Calculated properties

Compound & Space group & System & Functional & Result & experiment \\
\hline
NaCl-type tin antimonide & - & - & PBEsol & compression modulus 60 GPa & - \\
Ti2InC MAX phase & - & -1% biaxial strain in the (0001) plane & PBEsol & strain perpendicular to the (0001) plane 0.460 % & - \\
hexagonal close-packed ruthenium metal & - & at 6 GPa & LDA & cell volume per atom 12.8 Å3/atom & Ru (P63/mmc) at ambient pressure: volume = 13.55 Å³/atom (diffraction) \\
Ca4S3O & Pm-3m & - & PET-OMAD-S (machine-learned potential) & Debye temperature from elastic constants 490.1 K & - \\
hexagonal La2O3 & P-3m1 & +1.2% biaxial strain in the (0001) plane & PBEsol & strain perpendicular to the (0001) plane -1.565 % & - \\
InGaSb2N4 & I-4 & - & PET-OMAD-S (machine-learned potential) & formation energy from the elements 0.38 eV per atom & - \\
SrGaSiH & P3m1 & +2% biaxial strain in the (0001) plane, other dimensions held & PBEsol & shortest Sr–neighbor distance in the first coordination shell 2.480 Å; d_max from Sr to its first coordination shell 2.480 Å & - \\
AlB2-type niobium diboride & - & - & LDA & mean density of states in a window of roughly ±0.2 eV centred on E_F 0.335 states/eV per atom; average Fermi velocity 8.282 10⁵ m/s & - \\